When a two-dimensional crystal of InAl2GaSe6 [Cm] (layer count 2) is calculated with HSE06@PBE, the theoretical direct band gap is 1.222 eV.

We ran PBE on a film with its surfaces parallel to the (010) planes of TiSi (around 7 Å in thickness) and found that its electronic DOS in a window of about ±0.2 eV centered on the Fermi energy is 0.687 states/eV per atom.

When neutral C at an interstitial site in VWMoSi6 [Fmm2] (simulation box of 27 atoms) is calculated with PBE, the displacement d_max of the most displaced host atom is 0.279 angstrom.

When the (100) facet of perovskite LaLuO3 (slab thickness = 8.8 Å) is calculated with PET-MAD-S 1.6+D3(BJ) (machine-learned potential), the surface energy γ is 1.45 J/m².

We ran PET-OMat-S+D3(BJ) (machine-learned potential) on HfWO5 [Pmm2] and found that its Voigt–Reuss–Hill shear modulus is 47.77 GPa, its VRH Young's modulus is 131.7 GPa and its Poisson's ratio (Voigt–Reuss–Hill average) is 0.379.

We ran PBE+D3(BJ) on SnPtS4 [P2/m] and found that its theoretical energy gap is 0.66 eV.

We ran PBEsol on ScInGeSiO7 [P1] and found that its theoretical density is 4.594 g/cm3, its mean nearest-neighbour distance is 1.759 angstrom, its unit cell dimension a is 4.832 angstrom, its unit cell dimension b is 5.443 angstrom, its lattice parameter c is 5.448 angstrom and its Sc–neighbour distance averaged over the 6 closest atoms is 2.116 angstrom.

When HfZrO4 [P-4m2] is calculated with PBEsol, the cell volume per atom is 10.9 A^3/atom.

In the lab, bulk SiO2 (P42/mnm) shows an optical gap of 8.75 eV (single crystal, 290 K, optical absorption threshold). When the (001) surface of moganite (SiO2) [C2/c] (13.7 Å film) is calculated with PBE0@PBE, the theoretical direct band gap is 4.804 eV.

We ran PBE on the (100) facet of NbWCr2N2 [P4/nmm] (slab thickness = 9.0 Å) (remark: doubtful) and found that its surface energy γ is 2.90 J/m².

When a neutral W vacancy in WO3 [Pm-3m] (simulation box of 32 atoms) is calculated with PBE, the M_tot per cell is 6 μ_B and the highest spin moment of any atom is 0.735 μ_B.

When bulk SiC (4H polytype, P63mc) is measured, the band gap is 3.26 eV. We ran HSE06@PBE on the (10-10) facet of 4H-SiC [P63mc] (film thickness: 8.0 Å, termination: H) and found that its theoretical energy gap is 3.76 eV.

We ran PBE+D3(BJ) on a Sb dopant on a W site (site 2 of 2) in NbW2MoSe8 [Pmm2] (1-in-4 replacement) and found that its unit cell dimension a is 3.399 angstrom, its unit cell dimension b is 12.66 angstrom, its lattice parameter c is 5.851 angstrom, its ⟨d⟩ from the doped site to its 6 NNs is 2.716 angstrom and its ΔV_atom/V_atom is 4.488 %.

When the (11-20) surface of Ti3NbAl2C2 [P3m1] (6.1 Å film) is calculated with PBE, the electronic DOS in a window of about ±0.2 eV centered on the Fermi energy is 0.658 states/eV per atom.

When a C dopant on a B site (site 1 of 2) in YSc3B8 [P6/mmm] (1-in-16 replacement) is calculated with LAK, the electronic DOS in a window of about ±0.4 eV centered on the Fermi energy is 0.260 states/eV per atom.

Measurements on AlAs (F-43m) find an ionisation energy of 6 eV. When the (11-20) surface of wurtzite AlAs [P63mc] (4.0 Å film) is calculated with r2SCAN, the IP is 5.96 eV.

When a Cd dopant on an In site in InAl2P2As [P3m1] (25% Cd doping) is calculated with r2SCAN, the unit cell dimension a is 3.974 angstrom, the lattice parameter c is 9.992 angstrom, the ⟨d⟩ from the doped site to its 4 NNs is 2.567 angstrom and the ΔV_atom/V_atom is -0.641 %.

Measurements on Ge (Fd-3m) find a volume of 22.64 Å³/atom (298 K, diffraction). We ran PBE on Ge-I and found that its cell volume per atom is 24.0 A^3/atom.

When the (001) surface of Ru2Al3 [I4/mmm] (14.3 Å film) is calculated with LDA (remark: doubtful), the electronic DOS in a window of about ±0.2 eV centered on the Fermi energy is 0.198 states/eV per atom.

We ran HSE06 on Mg4ZnO5 [Immm] and found that its theoretical largest energy gap near the Fermi level is 5.150 eV and its theoretical HOMO-LUMO energy gap ΔE_HL is 5.150 eV.

When the (010) facet of Li2TiO3 [Immm] (slab thickness = 3.9 Å) is calculated with PBEsol, the surface energy γ is 0.56 J/m².

When TaNbN [P31m] is calculated with r2SCAN, the electronic DOS in a window of about ±0.4 eV centered on the Fermi energy is 0.368 states/eV per atom.

We ran PBEsol on a film with its surfaces parallel to the (11-20) planes of Ti (thickness ≈ 7 Å, Al substituted for the outermost Ti) and found that its mean nearest-neighbour distance is 2.762 angstrom, its out-of-plane distance between the outermost atoms is 5.760 angstrom and its substituent–host NN distance in the slab is 2.741 angstrom.

When a neutral Te self-interstitial in In3Te4 [R-3m] (simulation box of 28 atoms) is calculated with PBE+D3(BJ), the displacement d_max of the most displaced host atom is 0.629 angstrom.